Calculated properties

compound, symmetry, system, experimental value, theory, average volume per atom [Å³ per atom]
hexagonal Be₃Tc₂B, P6₃/mmc, -, -, r²SCAN, 9.2
cubic Zn₂Pr, Fd3̄m, -, -, PBE, 20.9
ZrTiF6, R-3, -, ZrTiF6 (Fm-3m): volume 17.29 Å³/atom (diffraction), r²SCAN+rVV10, 16.6
FeRh3O6, R3, -, -, r²SCAN+U, 10.5
CrB-type YGe, Cmcm, -, -, PBE, 22.9
LaGa2(BO3)3, P321, -, -, r²SCAN, 10.2
rhombohedral PdRe₃Si₄, R3, -, -, r²SCAN, 13.7
monoclinic Mo₇Nb₃La₃S₂₃, C2/m, -, -, r²SCAN+rVV10, 19.2
tetragonal Al₁₁Ni₁₀Ti₁₀Li₉, P4̄m2, -, -, r²SCAN, 12.9
Nd2FeOs3B4, C2, no spin, -, PBE, 14.7
BaTe2O7, P2/c, -, -, r²SCAN, 14.4
monoclinic YPI, P2₁/c, -, -, rVV10, 31.3
cubic IrPTe, P2₁3, -, -, r²SCAN, 18.6
monoclinic HgAgSI, P2/m, -, HgAgSI (Pmma): volume 29.06 Å³/atom (diffraction), r²SCAN+rVV10, 28.1
Ba2FeSbO6, P-3m1, -, -, r²SCAN, 13.8
tetragonal FeLi₃Se₂I₂, P4̄m2, -, -, HSE06, 27.1
cubic LuNaO₂, Fd3̄m, -, -, r²SCAN+rVV10, 12.8
double perovskite NbCrSr₂O₆, -, -, -, HSE06, 12.2
monoclinic Au₅Tl₄Te₄, C2/m, -, -, r²SCAN+rVV10, 29.1
Heusler AlPd₂Sc, Fm3̄m, -, -, PBE, 16.3
monoclinic VBrCl₂, C2/m, -, -, r²SCAN+U, 25.7
monoclinic ZrTe₃, P2₁/m, -, "volume 28.95 Å³/atom (293 K, diffraction)", r²SCAN+D4, 29.9
VO(OH)2, C2/c, -, -, r²SCAN+U, 8.5
LaAlMo2O6, C2/m, -, -, r²SCAN, 13.1
tetragonal Zn₂SmLi₅, P4/mmm, -, -, r²SCAN, 20.1
KO3, Cmcm, -, "KO3 (I4/mcm): volume 16.64 Å³/atom (253 K, diffraction)", r²SCAN, 16.7
orthorhombic ScMnCsSe₃, Cmcm, -, -, r²SCAN+rVV10, 28.0
Fe3O4, P41, -, Fe3O4 (Fd-3m): volume 10.56 Å³/atom (diffraction), r²SCAN+U, 10.7
Nb2NiC2, I4/mmm, -, -, r²SCAN, 11.5
cubic FeTaP, F4̄3m, -, -, r²SCAN, 14.1
trigonal AgSbP₂Se₆, P3̄1c, spin-restricted, -, r²SCAN, 26.9
tetragonal AuKSe₂, P4/mbm, -, volume 27.16 Å³/atom (diffraction), PBE, 29.2